Calculated properties

Crystal, Symmetry, System, measured, Method, Cell volume per atom [A^3/atom]
Na11CuC12O12N12, C2, -, -, r²SCAN, 11
B3 Li1 Ta1, "R3̄m, #166", -, -, r²SCAN, 10
2H-tantalum(IV) sulfide, -, no spin, TaS2 (P63/mmc): volume 19.18 Å³/atom (diffraction), r2SCAN+rVV10, 19
SrLa3Al8, R3m, -, -, r²SCAN, 23
Ba1 Sc2 Se4, "Pnma, #62", -, -, r²SCAN, 26
MoO₃ (molybdenum(VI) oxide), "Pmc2₁, #26", -, MoO3 (Pnma): volume 12.69 Å³/atom (diffraction), r²SCAN, 14
Ca3 Nb4 O14, "R3̄m, #166", -, -, r²SCAN, 14
Ag2 Ba1 O4, "I4₁/a, #88", -, -, r²SCAN, 15
Au4 In6 K1, "P6̄m2, #187", -, "volume 22.70 Å³/atom (293 K, diffraction)", r²SCAN, 23
C2 W1 Y1, "Pnma, #62", -, -, r²SCAN, 13
Cs1 Hf2 S12 Sc13 Se12, "P2/m, #10", -, -, r2SCAN+rVV10, 27
Bi2 Mg1 O4, "R3̄m, #166", -, -, r2SCAN+rVV10, 15
Bi6O8S, R-3, -, -, r²SCAN, 19
As2 Mn1 Th1, "P3̄m1, #164", -, -, r²SCAN, 24
La4 O12 Ti3, "R3̄, #148", -, volume 12.33 Å³/atom (diffraction), r2SCANh, 12
AlTiTeSe2Cl, P-3m1, -, -, r2SCAN+D4, 26
Mg20PdZr9O40, C2/m, -, -, PBE0, 13
Mg2Cr8Ir4Pd9Ag, P4/mmm, -, -, r²SCAN, 14
Ca₅Al₆O₁₄ (pentacalcium trialuminate), "Cmc2₁, #36", -, volume 12.70 Å³/atom (diffraction), r²SCAN, 13
O32 Pt1 Si15, "C2/m, #12", -, -, r2SCAN0, 8
Ag1 Al1 Ga1 Li1 O4, "Pc, #7", -, -, HSE06, 12
Cr3 Mn1 O6, "P2₁, #4", -, -, r2SCAN+U, 10
Li2PtSn, F-43m, -, -, r2SCAN+rVV10, 16
Ga1 Na1 Te2, "C2/c, #15", -, -, r2SCAN+rVV10, 31